| Compound | Space group | System | Theory | Remark | E_vac − E_VBM [eV] | experiment |
|---|---|---|---|---|---|---|
| sodium lanthanum oxide (NaLaO2) | I41/amd | (110)-oriented surface, d_slab = 8.5 Å | PBE+rVV10L | - | 3.43 | - |
| MgZnO2 | P3m1 | (11-20) surface, 8.2 Å film | HSE06@PBE | - | 7.21 | - |
| Sn2S3Se | Cm | sheet, 2 layers | r²SCAN+D3(BJ)-ATM | doubtful | 6.46 | - |
| rutile (titanium dioxide) | - | (100)-oriented surface, d_slab = 13.8 Å | HSEsol | - | 8.69 | TiO2 (P42/mnm): ionisation energy = 7.36 eV (single crystal, (001) face, photoelectron spectroscopy) |
| Ga2PBi | R3m | (11-20) surface, 8.4 Å film | AM05 | - | 4.28 | - |
| (11-20)-oriented Zn2STe surface | P3m1 | d_slab = 6.1 Å | GGA-PBE | - | 5.60 | - |
| antimony sulfide (Sb2S3) | R-3m | atomically thin sheet, 3-layer slab | HSE06@PBE | - | 5.70 | - |
| SnSSe | Cm | atomically thin sheet, 2-layer slab | LAK | doubtful | 6.39 | - |